At the HSEsol level, Sc3AlO6 (R3, No. 146) shows a theoretical Eg^dir of 6.275 eV.
At the PBE level, tantala (I4/mmm, No. 139) shows a theoretical Eg^dir of 1.654 eV. Experiment gives Ta2O5 (Amm2) a band gap of 4.0 eV (powder, diffuse reflectance).
At the PBE level, a two-dimensional (2D) nanosheet of ScSb3Te6 shows a theoretical Eg^dir of 1.107 eV.
At the GW (G₀W₀@PBE) level, ordered Mg0.5Zn0.5O (P3m1, No. 156) (at 15 GPa) shows a theoretical Eg^dir of 3.878 eV. In experiments on Mg0.5Zn0.5O (alloy, P63mc), the band gap is 4.5 eV (film).
At the GW (G₀W₀@PBEsol) level, PbSi9 (I-4, No. 82) shows a theoretical Eg^dir of 1.463 eV.
At the HSE06 level, aluminum nitride (F-43m, No. 216) shows a theoretical Eg^dir of 5.285 eV. Measurements on AlN (F-43m) find a smallest direct gap of 5.93 eV (film, spectroscopic ellipsometry).
At the PW91 level, a two-dimensional (2D) nanosheet of GeSb2SeTe3 shows a theoretical Eg^dir of 0.456 eV.
At the r2SCAN level, thortveitite-type magnesium pyroarsenate (+1.6% uniaxial strain along [100]) shows a theoretical Eg^dir of 3.888 eV.
At the PBEsol level, SiGe (R-3m) (-0.75% biaxial strain in the (0001) plane) shows a theoretical Eg^dir of 0.535 eV.
At the GW (G₀W₀@PBE) level, PbSe (Cmcm) (+2.4% uniaxial strain along [100]) shows a theoretical Eg^dir of 1.163 eV. When unstrained PbSe (rocksalt, Fm-3m) is measured, the smallest direct gap is 0.29 eV (300 K).
At the PBE0@PBE level, cadmium sulphide (P63/mmc, No. 194) shows a theoretical Eg^dir of 2.049 eV. As measured, CdS (greenockite, P63mc) has a band gap of 2.4 eV.
At the r2SCAN level, NaYSe2 (R-3m, No. 166) (on the lattice of NaYS2) shows a theoretical Eg^dir of 3.004 eV.
At the PW91 level, GeHf2O6 (C222) (+1% biaxial strain in the (100) plane) shows a theoretical Eg^dir of 4.422 eV.
At the HSE06 level, a sheet of ZrSnS2Se2 (-1.5% biaxial strain in its plane) shows a theoretical Eg^dir of 1.179 eV.
At the GW (G₀W₀@PBEsol) level, ordered In0.25Al0.75Sb (Pmm2, No. 25) shows a theoretical Eg^dir of 1.251 eV.
According to PBEsol, Zr2TiGeO8 (Cm, No. 8) has a theoretical Eg^dir of 2.970 eV.
According to PBEsol, rhombohedral Al4C3 (R-3m) (+2% uniaxial strain along [0001]) has a theoretical Eg^dir of 1.925 eV.
According to PBE0@PBE, La3NbO7 (Cmcm) has a theoretical Eg^dir of 5.562 eV.
According to HSE06@PBE, Ga2AlN3 (Cm, No. 8) (-4.5% biaxial strain in the (100) plane) has a theoretical Eg^dir of 3.851 eV. Experimentally, Ga2AlN3 (alloy, P63mc) has a band gap of 4.09 eV (film, photoluminescence peak).
At the PBE0@PBE level, strontium lanthanum gallate (I4mm, No. 107) (+2% uniaxial strain along [110], other dimensions held) shows a theoretical Eg^dir of 6.188 eV.
According to GW (G₀W₀@PBE), PbSi2C3 (I-4m2, No. 119) has a theoretical Eg^dir of 1.815 eV.
At the PBEsol level, Rb4TiPtBr12 (P-3m1, No. 164) (+1.6% biaxial strain in the (0001) plane) shows a theoretical Eg^dir of 1.380 eV.
At the HSE06@PBE level, 3C-silicon carbide (at 12 GPa) shows a theoretical Eg^dir of 5.838 eV. As measured, SiC (cubic, F-43m) at ambient pressure has a smallest direct gap of 6.0 eV (300 K).
According to HSE06@PBE, ordered Ga1.5Al0.5O3 (Cm, No. 8) (+1.5% shear strain between [100] and [010]) has a theoretical Eg^dir of 4.196 eV. In the lab, Ga1.5Al0.5O3 (alloy, monoclinic beta, C2/m) shows a band gap of 5.15 eV (film, XPS energy loss onset).